According to DFT (PBE), C40 TaSi2 has a lattice parameter a of 4.811 Å, a c-axis lattice parameter of 6.602 Å, a density ρ of 8.925 g/cc, an average nearest-neighbor distance ⟨dNN⟩ of 2.586 Å and an average distance between Ta and its 10 nearest neighbours of 2.715 Å. Experimentally, TaSi2 (P6222) has a = 4.77, c = 6.55 Å (C40) and a density of 9.1 g/cm³ (C40).
According to DFT (PBEsol), rhombohedral RbLuF4 in R-3m, rhombohedral has a lattice parameter a of 3.893 Å and a c-axis lattice parameter of 21.74 Å.
According to DFT (PBE), orthorhombic TiNiGeSi in Pmn2_1, orthorhombic has a lattice parameter a of 3.874 Å, a unit-cell edge length b of 5.661 Å, a c-axis lattice parameter of 5.098 Å, a density ρ of 6.158 g/cc, an average nearest-neighbor distance ⟨dNN⟩ of 2.434 Å and a separation of the closest pair of atoms of 2.347 Å.
According to DFT (PBEsol), a cadmium-for-aluminum substitution (Cd_Al) in triclinic GaAlO3 in P-1, triclinic (1 of 6 replaced) has a lattice parameter a of 3.021 Å, a unit-cell edge length b of 5.785 Å, a c-axis lattice parameter of 6.271 Å, an average nearest-neighbor distance at the 6-coordinate dopant site of 2.217 Å and a change in cell volume per atom of 4.251 %.
At the DFT (r2SCAN) level, In substituting for Si (site 4 of 4) in MoSi2C3 in P3m1 (6.25% In) shows a lattice parameter a of 3.129 Å, a c-axis lattice parameter of 16.08 Å, an average nearest-neighbor distance at the 4-coordinate dopant site of 2.117 Å and a change in cell volume per atom of 2.097 %.
At the DFT (PBEsol) level, a lead-for-bismuth substitution (Pb_Bi) in tetragonal Bi2O2Se in I4/mmm, tetragonal (5.56% Pb doping) shows a lattice parameter a of 3.875 Å, a c-axis lattice parameter of 12.22 Å, an average nearest-neighbor distance at the 4-coordinate dopant site of 2.440 Å and a change in cell volume per atom of 0.678 %.
According to DFT (r2SCAN), a tungsten-for-hafnium substitution (W_Hf) in tetragonal Hf2GaSb3 in P-4m2, tetragonal (12.5% W doping) has a lattice parameter a of 3.893 Å, a c-axis lattice parameter of 8.585 Å, an average nearest-neighbor distance at the 9-coordinate dopant site of 2.909 Å and a change in cell volume per atom of -1.699 %.
According to DFT (PBEsol), As substituting for S in NiCo2S4 in Fd-3m (6.25% As) has a lattice parameter a of 9.217 Å, an average nearest-neighbor distance at the 4-coordinate dopant site of 2.337 Å and a change in cell volume per atom of 0.683 %.
At the DFT (r2SCAN) level, orthorhombic In3AlP3Sb in Pmm2, orthorhombic shows a lattice parameter a of 4.205 Å, a unit-cell edge length b of 4.205 Å, a c-axis lattice parameter of 11.91 Å, a density ρ of 4.620 g/cc, an average nearest-neighbor distance ⟨dNN⟩ of 2.540 Å and an average distance between In and its 4 nearest neighbours of 2.633 Å.
At the DFT (PBE) level, a magnesium-for-zinc substitution (Mg_Zn) in zinc blende ZnTe (1 of 16 replaced) shows a lattice parameter a of 6.201 Å, an average nearest-neighbor distance at the 4-coordinate dopant site of 2.785 Å and a change in cell volume per atom of 1.035 %.
According to DFT (PBE), orthorhombic HfSO5 in Pnma, orthorhombic has a lattice parameter a of 11.64 Å, a unit-cell edge length b of 5.555 Å, a c-axis lattice parameter of 6.952 Å, a density ρ of 4.294 g/cc, an average nearest-neighbor distance ⟨dNN⟩ of 1.603 Å and an average distance between S and its 4 nearest neighbours of 1.478 Å.
At the DFT (r2SCAN) level, an arsenic-for-sulfur substitution (As_S) (site 1 of 4) in rhombohedral Cd2Zn3S4Se in R3m, rhombohedral (6.25% As doping) shows a lattice parameter a of 3.968 Å, a c-axis lattice parameter of 49.66 Å, an average nearest-neighbor distance at the 4-coordinate dopant site of 2.523 Å and a change in cell volume per atom of 0.536 %.
According to DFT (PBEsol), In substituting for Ge in Co4GeSi3 in R3 (1 in 4) has a lattice parameter a of 6.279 Å, a c-axis lattice parameter of 7.810 Å, an average nearest-neighbor distance at the 13-coordinate dopant site of 2.632 Å and a change in cell volume per atom of 2.035 %.
According to DFT (PBEsol), an arsenic-for-phosphorus substitution (As_P) (site 1 of 4) in rhombohedral InGa3P4 in R3m, rhombohedral (1 of 16 replaced) has a lattice parameter a of 3.928 Å, a c-axis lattice parameter of 38.65 Å, an average nearest-neighbor distance at the 4-coordinate dopant site of 2.501 Å and a change in cell volume per atom of 0.695 %.
At the DFT-LDA level, a tantalum-for-zirconium substitution (Ta_Zr) in monoclinic ZrTiSi2 in P2_1/m, monoclinic (25% Ta doping) shows a lattice parameter a of 5.074 Å, a unit-cell edge length b of 3.663 Å, a c-axis lattice parameter of 6.620 Å, an average nearest-neighbor distance at the 7-coordinate dopant site of 2.649 Å and a change in cell volume per atom of -2.141 %.
At the DFT (PBEsol) level, orthorhombic TiMoP in Pmn2_1, orthorhombic shows a lattice parameter a of 3.302 Å, a unit-cell edge length b of 6.510 Å and a c-axis lattice parameter of 7.821 Å.
According to DFT (r2SCAN), a tin-for-zirconium substitution (Sn_Zr) in rhombohedral HfZrCN in R3m, rhombohedral (1 of 7 replaced) has a lattice parameter a of 3.264 Å, a c-axis lattice parameter of 16.02 Å, an average nearest-neighbor distance at the 6-coordinate dopant site of 2.328 Å and a change in cell volume per atom of 0.336 %.
At the PBE+D3(BJ) level, hexagonal InS in P6_3/mmc, hexagonal shows a lattice parameter a of 3.869 Å, a c-axis lattice parameter of 16.12 Å, a density ρ of 4.667 g/cc, an average nearest-neighbor distance ⟨dNN⟩ of 2.528 Å and a mean interlayer distance of 8.062 Å. Measurements on InS (Pnnm) find a density of 5.18 g/cm³.
At the DFT (r2SCAN) level, orthorhombic Al4PAs3 in Pmm2, orthorhombic shows a lattice parameter a of 3.977 Å, a unit-cell edge length b of 7.955 Å and a c-axis lattice parameter of 5.623 Å.
At the DFT (PBE) level, cubic TbAuCu4 in F-43m, cubic shows a lattice parameter a of 7.157 Å. Experimentally, TbAuCu4 (F-43m) has a = 7.134 Å (AuBe5 type, 298 K, annealed at 500 C, value read from a graph, X-ray powder diffraction).
At the DFT (PBE) level, tetragonal CaNi2As2 in I4/mmm, tetragonal shows a lattice parameter a of 4.102 Å, a c-axis lattice parameter of 10.01 Å, a density ρ of 6.060 g/cc, an average nearest-neighbor distance ⟨dNN⟩ of 2.531 Å and a separation of the closest pair of atoms of 2.367 Å. When it is measured, a = 4.053, c = 9.9 Å.
According to DFT (PBE), rock salt NbC has a lattice parameter a of 4.487 Å, a density ρ of 7.714 g/cc, an average nearest-neighbor distance ⟨dNN⟩ of 2.244 Å and a separation of the closest pair of atoms of 2.244 Å. When it is measured, a = 4.469 Å (B1 (NaCl), MC_x) and the density is 7.6 g/cm³ (given as specific gravity).
According to DFT (PBE), a magnesium-for-bismuth substitution (Mg_Bi) in rhombohedral BiRuO3 in R3c, rhombohedral (1 of 6 replaced) has a lattice parameter a of 5.670 Å, a c-axis lattice parameter of 13.22 Å, an average nearest-neighbor distance at the 6-coordinate dopant site of 2.214 Å and a change in cell volume per atom of -0.691 %.
At the DFT (PBE) level, Pb substituting for Bi in BiSeI in Pnma (1 in 8) shows a lattice parameter a of 8.782 Å, a unit-cell edge length b of 4.240 Å, a c-axis lattice parameter of 12.25 Å, an average nearest-neighbor distance at the 5-coordinate dopant site of 3.053 Å and a change in cell volume per atom of 0.592 %.
According to PBE+D3(BJ), a phosphorus-for-sulfur substitution (P_S) (site 5 of 6) in trigonal WMoS3Te in P3m1, trigonal (1 of 18 replaced) has a lattice parameter a of 3.238 Å, a c-axis lattice parameter of 24.66 Å, an average nearest-neighbor distance at the 3-coordinate dopant site of 2.429 Å and a change in cell volume per atom of -0.556 %.
At the PBE+D3(BJ) level, a tungsten-for-molybdenum substitution (W_Mo) in trigonal MoVS2Se2 in P3m1, trigonal (1 of 4 replaced) shows a lattice parameter a of 3.219 Å, a c-axis lattice parameter of 12.13 Å, an average nearest-neighbor distance at the 6-coordinate dopant site of 2.465 Å and a change in cell volume per atom of 0.204 %.
According to DFT (r2SCAN), monoclinic ZnCd2Hg3S3Te3 in Cm, monoclinic has a lattice parameter a of 7.568 Å, a unit-cell edge length b of 13.13 Å and a c-axis lattice parameter of 7.511 Å.
According to DFT (PBEsol), an aluminum-for-silicon substitution (Al_Si) (next to 4 C) in trigonal GeSi2C2Sn in P3m1, trigonal (1 of 8 replaced) has a lattice parameter a of 3.488 Å, a c-axis lattice parameter of 8.808 Å, an average nearest-neighbor distance at the 4-coordinate dopant site of 2.131 Å and a change in cell volume per atom of 0.992 %.
At the DFT (PBEsol) level, Li2AgCd in F-43m shows a lattice parameter a of 6.460 Å, a density ρ of 5.770 g/cc, an average nearest-neighbor distance ⟨dNN⟩ of 2.797 Å and a separation of the closest pair of atoms of 2.797 Å.
At the DFT (PBE) level, an aluminum-for-germanium substitution (Al_Ge) in hexagonal Hf5Ge3 in P6_3/mcm, hexagonal (8.33% Al doping) shows a lattice parameter a of 8.008 Å, a c-axis lattice parameter of 5.578 Å, an average nearest-neighbor distance at the 11-coordinate dopant site of 2.936 Å and a change in cell volume per atom of 0.376 %.
At the PBE+D3(BJ) level, a bromine-for-tellurium substitution (Br_Te) (next to 1 Pt and 2 Ti) in monoclinic TiPtSe2Te2 in Pm, monoclinic (1 of 8 replaced) shows a lattice parameter a of 5.957 Å, a unit-cell edge length b of 3.716 Å, a c-axis lattice parameter of 6.184 Å, an average nearest-neighbor distance at the 3-coordinate dopant site of 2.798 Å and a change in cell volume per atom of 0.412 %.
According to DFT (PBEsol), GeCSi4 in P-1 has a lattice parameter a of 6.231 Å, a unit-cell edge length b of 6.235 Å, a c-axis lattice parameter of 6.248 Å, a density ρ of 3.270 g/cc, an average nearest-neighbor distance ⟨dNN⟩ of 1.993 Å and a separation of the closest pair of atoms of 1.910 Å.